First-principles data

crystal & space group & case & functional & remark & result & lab value \\
\hline
Cu$_{2}$ZnSnSeTe$_{3}$ & Cm & +1% biaxial strain in the (001) plane & r2SCAN & - & calculated band gap 0.00 eV & - \\
isoferroplatinum (FePt$_{3}$) & - & +0.8% biaxial strain in the (001) plane & HSE06 & not the ground state & magnetic moment 1.33 μB/atom & unstrained Fe0.25Pt0.75 (alloy, Fm-3m): saturation moment per atom = 0.94 μB (4.2 K, magnetization) \\
Ba2SrPbPt2O6 & Cm & +1.6% biaxial strain in the (010) plane, other dimensions held & HSE06 & - & lowest optical phonon at the zone centre (negative if imaginary) 21.67 cm⁻¹ & - \\
Ti$_{3}$SiC & Pm$\bar{3}$m & on the lattice of Ti3GaC & r2SCAN & - & mean distance to the nearest neighbour 2.245 Å; mean distance from the Si site to its 12 nearest neighbours 2.932 Å & - \\
LiYS2 & I-42d & - & r²SCAN+rVV10 & - & volume 25.1 Å³/atom & - \\
hafnium sulfide Hf$_{2}$S & P6$_{3}$/mmc & -0.75% biaxial strain in the (0001) plane & r2SCAN & - & lattice constant a 3.357 Å; lattice constant c 11.80 Å; density 11.22 g/cm³; mean distance to the nearest neighbour 2.624 Å; shortest distance from S to its first shell of neighbours 2.624 Å; longest distance from S to its first shell of neighbours 2.624 Å & unstrained Hf2S (P63/mmc): density = 11 g/cm³ (x-ray); unstrained Hf2S (anti-2Ha-NbS2 type, P63/mmc): a = 3.37, c = 11.79 Å \\
Mg$_{3}$Cu$_{3}$S$_{4}$Te$_{2}$ & P3m1 & - & SCAN & - & density of states within about 0.4 eV of the Fermi level 0.573 states/eV per atom & - \\
yttrium aluminum nitride YAl$_{3}$N$_{4}$ & I$\bar{4}$2m & on the lattice of YGa3N4 & DD-r²SCANH+SOC & - & calculated band gap 4.24 eV & - \\
ordered In$_{0.5}$Ga$_{0.5}$BN$_{2}$ & I$\bar{4}$2m & - & r²SCAN+D3(BJ) & - & hole mass (harmonic mean over directions) 0.482 m_e & - \\
Nb-Ir-Co-Al compound NbIrCoAl & F$\bar{4}$3m & - & PBEsol & - & density of states within about 0.2 eV of the Fermi level 0.325 states/eV per atom; mean Fermi velocity 2.179 10⁵ m/s; spin polarisation near the Fermi level 75.50 %; shear modulus (Hill average) 82.23 GPa; Young's modulus (Hill average) 220.2 GPa; elastic constant C11 290.9 GPa & - \\
Ta-Nb-Pt compound Ta$_{3}$NbPt & Cm & - & PBEsol & - & bulk modulus 222 GPa & - \\
TaNi5 & C2/m & - & r²SCAN+rVV10 & - & density of states within about 0.2 eV of the Fermi level 0.774 states/eV per atom & - \\